Computed values

Within LDA, InGaAl2O6 (Cm) (+1.5% biaxial strain in the (010) plane, other dimensions held) is found to have a strain energy per atom of 5.991 meV atom⁻¹ and an average of the two in-plane principal stresses (tension taken as positive) of 5.844 GPa.

MgMnTe2 (P3m1) was studied in PBEsol (remark: not the ground state), where its V/N equals 31.8 Å3/atom.

Within HSE06, ordered GeZr0.5Ti0.5O3 (I4mm) is found to have a theoretical minimum direct energy gap of 4.221 eV.

Within PBE, ordered HgS0.5Te0.5 (P3m1) (under uniaxial strain of -2% in the [0001] direction) is found to have a strain energy per atom of 2.160 meV atom⁻¹ and a uniaxial stress (+ tensile, − compressive) of -1.068 GPa.

Within PBEsol, ordered PbZr0.5Hf0.5O3 (P4mm) is found to have a me* of 0.32 m₀.

Mn3NiN (P4/mmm) was studied in PBEsol, where its lattice parameter a equals 3.696 Å, its cell length c equals 3.729 Å, its mass density equals 7.743 g/cm³ and its average nearest-neighbour interatomic distance equals 2.004 Å.

Within SevenNet-l3i5 (machine-learned potential), Pb5C3Ge2 (P3m1) is found to have a formation energy per atom of 1.05 eV/atom.

PdNiGe2 (Pmn21) (under biaxial strain of +2.4% in the (001) plane) was studied in PBEsol, where its D(E) averaged from about 0.2 eV below to about 0.2 eV above EF equals 0.288 states/eV per atom, its strain energy per atom equals 9.523 meV atom⁻¹ and its average of the two in-plane principal stresses (tension taken as positive) equals 4.007 GPa.

Within PBEsol, HfZr2N3 (P-3m1) (under biaxial strain of -1% in the (0001) plane) is found to have a lattice parameter a of 3.169 Å, a cell length c of 7.944 Å, a mass density of 9.686 g/cm³, an average nearest-neighbour interatomic distance of 2.243 Å, a shortest N–neighbor distance in the first coordination shell of 2.228 Å and a longest N–neighbour distance in the first coordination sphere of 2.290 Å.

ordered Ta0.5Nb0.5N (Pmmn) was studied in r2SCAN, where its D(E) averaged from about 0.2 eV below to about 0.2 eV above EF equals 0.404 states/eV per atom.

Within PBE, FePtPdNi (Pmmm) is found to have a lattice parameter a of 3.666 Å, a cell parameter along the b axis of 3.849 Å, a cell length c of 3.871 Å, a mass density of 12.65 g/cm³ and an average nearest-neighbour interatomic distance of 2.658 Å.

As measured, unstrained AlNi (CsCl structure, Pm-3m) has a band gap of 0 eV (metallic, no gap). Within r2SCAN, AlNi (P4/mmm) (on the lattice of AlCu) is found to have a theoretical band gap of 0.00 eV.

Within PBEsol, HfW2GeO8 (P4/mmm) is found to have a mass density of 10.24 g/cm³, an average nearest-neighbour interatomic distance of 2.105 Å, a lattice parameter a of 3.497 Å, a cell length c of 9.898 Å and a mean W-site bond distance (CN = 4) of 2.044 Å.

VNi2Pb (Fm-3m) was studied in PET-OMat-S (machine-learned potential), where its formation energy per atom equals 0.22 eV/atom.

Rh3Cu (Pmmm) was studied in PBEsol, where its softest optical mode frequency at q = 0 (negative if unstable) equals 138.1 cm^-1.

Ta2Nb2AsP3 (Cm) was studied in PET-MAD-S 1.6 (machine-learned potential) (remark: without LO-TO splitting), where its highest phonon wavenumber at q = 0 (without LO–TO splitting) equals 389 cm^-1.

GeTi3O8 (Pmmm) was studied in r2SCAN, where its me* equals 0.68 m₀.

K4BePAs (R3m) was studied in PBE (remark: doubtful), where its hole conductivity effective mass (directional harmonic mean) equals 2.631 m₀.

ordered Ga0.25Al0.75Sb0.5As0.5 (Amm2) was studied in PBEsol, where its lattice parameter a equals 4.187 Å, its cell parameter along the b axis equals 8.368 Å, its cell length c equals 11.83 Å, its mass density equals 4.358 g/cm³ and its average nearest-neighbour interatomic distance equals 2.530 Å.

PdGeAs (F-43m) was studied in LDA, where its D(E) averaged from about 0.2 eV below to about 0.2 eV above EF equals 0.533 states/eV per atom and its mean Fermi velocity ⟨vF⟩ equals 7.278 10⁵ m/s.

ordered AlP0.375As0.625 (R3m) was studied in RPBE, where its hole conductivity effective mass (directional harmonic mean) equals 0.340 m₀.

Measurements on unstrained MnSnO3 (R-3) find a volume of 12.02 Å³/atom (diffraction). Within rigid-ion Morse (force field), MnSnO3 (R3c) (-3% biaxial strain in the (0001) plane) is found to have a V/N of 11.4 Å3/atom.

ordered CdS0.5Se0.5 (Cm) was studied in PBEsol, where its formation energy per atom equals -0.58 eV/atom.

Within AM05, Cd2AsF (P-6m2) (remark: without LO-TO splitting) is found to have a highest phonon wavenumber at q = 0 (without LO–TO splitting) of 253 cm^-1.

Within WC, ordered HfGe0.5Sn0.5 (P3m1) (at the lattice parameters of Pb2GeSn) is found to have a D(E) averaged from about 0.2 eV below to about 0.2 eV above EF of 1.602 states/eV per atom and a mean Fermi velocity ⟨vF⟩ of 2.291 10⁵ m/s.

Within PBE+U, Mg3MnV8O16 (Cm) is found to have a largest single-site spin moment (m_max) of 4.560 μ_B.

TiV3Co4Si4 (Pm) was studied in PBEsol, where its V/N equals 11.9 Å3/atom.

ordered InGa0.5Al0.5S3 (P-6m2) was studied in PBE, where its me* equals 0.10 m₀.

Measurements on InAs (F-43m) find a highest zone-centre phonon of 217 cm⁻¹ (at room temperature, by Raman scattering). NaCl-type InAs was studied in GFN1-xTB (tight binding) (remark: without LO-TO splitting), where its highest phonon wavenumber at q = 0 (without LO–TO splitting) equals 208 cm^-1.

Nb4CP3 (Pmmm) (under 15 GPa) was studied in PET-MAD-S 1.6 (machine-learned potential), where its V/N equals 14.1 Å3/atom.

Within PBE, ordered In0.5Al0.5P0.5Sb0.5 (R3m) (under biaxial strain of +3% in the (0001) plane) is found to have a relative change in the (0001) interplanar spacing of -1.526 %.

ordered In0.25Ga0.5Al0.25P (Pm) was studied in PBE, where its lattice parameter a equals 6.518 Å, its cell parameter along the b axis equals 3.956 Å, its cell length c equals 6.873 Å, its mass density equals 3.796 g/cm³, its average nearest-neighbour interatomic distance equals 2.402 Å and its β (conventional cell) equals 90.07 °.